DFT results

GGA-PBEsol gives rock-salt yttrium monotelluride a volume of 28.1 Å³ per atom. Measurements on it find a volume of 28.30 Å³/atom (diffraction).
r²SCAN predicts that YPt2Al (Fm-3m, no. 225) has a volume of 17.9 Å³ per atom.
r²SCAN gives Ti6ZnSn (Pm-3, no. 200) a volume of 17.1 Å³ per atom.
r2SCAN+U predicts that potassium cuprate(III) (Cmcm, no. 63) has a volume of 17.3 Å³ per atom. As measured, KCuO2 (Cmcm) has a volume of 17.33 Å³/atom (diffraction).
r²SCAN gives Sr3InIrO6 (R-3c, no. 167) a volume of 14.1 Å³ per atom.
r²SCAN gives Co6AlGe (P4/mmm) a volume of 11.3 Å³ per atom.
r²SCAN gives SmPdGa3 (I-4m2, no. 119) a volume of 18.6 Å³ per atom.
r2SCAN+rVV10 predicts that Rb2Sn2S3 (P21/c) has a volume of 31.0 Å³ per atom.
r²SCAN gives CaCdSeS (P3m1, no. 156) a volume of 28.4 Å³ per atom.
HSE gives Cu2HgSiTe2S2 (C2, no. 5) a volume of 23.6 Å³ per atom.
r²SCAN predicts that RbV4O10 (C2/m, no. 12) has a volume of 13.7 Å³ per atom.
r²SCAN predicts that Li2CaBr4 (Cmmm) has a volume of 26.1 Å³ per atom.
r²SCAN predicts that Li2AuIn (F-43m, no. 216) has a volume of 17.0 Å³ per atom. Experiment gives Li2AuIn (F-43m) a volume of 16.90 Å³/atom (diffraction).
HSE gives ZnAl10O16 (R3m, no. 160) a volume of 9.3 Å³ per atom.
r2SCAN+rVV10 predicts that Sc2Ni2In (P4/mbm, no. 127) has a volume of 16.7 Å³ per atom.
DFT-LDA predicts that cherepanovite (rhodium monoarsenide) has a volume of 15.0 Å³ per atom. Measurements on it find a volume of 15.09 Å³/atom (diffraction).